Simulation summary

Crystal  Symmetry  System  measured  Theory  Remark  Result
CoNi2Cu2  R3m, no. 160  -0.5% biaxial strain in the (0001) plane  -  DFT (PBEsol)  -  lattice strain Δd/d_0 of the (0001) planes 0.319 %
ordered TlAlS0.5Se1.5  P3m1, no. 156  -0.8% uniaxial strain along [1-100]  -  PBEsol+D3  -  effective mass of electrons 0.09 m_e
CoPt6Si  P4/mmm, no. 123  -  -  SevenNet-0 (machine-learned potential)  -  maximum zone-centre vibrational frequency of the computational cell 225.6 cm^-1
ordered Sc0.5In0.125Al0.25Ga0.125N  P2/m, no. 10  +2% uniaxial strain along [010], other dimensions held  -  DFT (PBEsol)  doubtful  effective mass of electrons 0.28 m_e
MgI2  R-3m, no. 166  -  -  SevenNet-l3i5+D3(BJ) (machine-learned potential)  -  lowest q = 0 optical phonon frequency ν_opt (minus sign if imaginary) 58.21 cm^-1
SnSiC2  P3m1  -  -  MACE-MPA-0 (machine-learned potential)  -  elastic tensor component C44 63.66 GPa
MgLaAlO4  I4mm, no. 107  -  -  mBJ  doubtful  hole effective mass (harmonic mean over directions) 2.268 m_e
TaInPCl  -  2D sheet  -  rSCAN  -  workfunction 4.36 eV
rutile SnO2  -  at 4.5 GPa  SnO2 (P42/mnm) at ambient pressure: volume 11.91 Å³/atom (diffraction)  DFT (PBE)  -  cell volume per atom 12.2 Å³ per atom
rock-salt NbC  -  -  zone-centre TO phonon 17 THz (zone-centre optical mode, TO and LO not distinguished)  optB88-vdW  without LO-TO splitting  ω_max(Γ) 508 cm^-1
RuMn3Se8  R-3, no. 148  -  -  r2SCAN meta-GGA  -  density of states within about 0.4 eV of the Fermi energy 0.231 states/eV per atom; near-E_F spin polarization -57.66 %; highest spin moment of any atom 1.345 μ_B
ordered CaTe0.5Se0.5  P4mm, no. 99  P4mm order with 33% unlike pairs  -  PBE+D3(BJ)  -  cell volume per atom 28.4 Å³ per atom
melilite-type Eu2MgSi2O7  -  -  saturation moment per atom 1.1 μB (powder, M(H) up to 9 T at 1.8 K)  PBE+U  -  magnetization M 1.17 μB per atom
B2 CuPd  -  +2% biaxial strain in the (001) plane  -  revPBE  doubtful  density of states within about 0.2 eV of the Fermi energy 0.698 states/eV per atom; average in-plane stress (tensile positive) 1.649 GPa
LuMgAlC2  P-4m2, no. 115  on the lattice of LuCdAlC2  -  DFT (PBE)  -  average distance from each atom to its closest neighbor 2.294 Å; average Mg-site bond length (4 nearest neighbors) 2.241 Å
NaSbTe2  R-3m  -  -  DFT (PBE)  -  arithmetic mean of the Voigt and Reuss shear moduli 16.61 GPa; E_VRH 41.59 GPa; Voigt-Reuss-Hill Poisson ratio ν_VRH 0.252; longitudinal wave velocity of the polycrystalline aggregate 3.151 km s⁻¹; polycrystalline shear wave velocity 1.814 km s⁻¹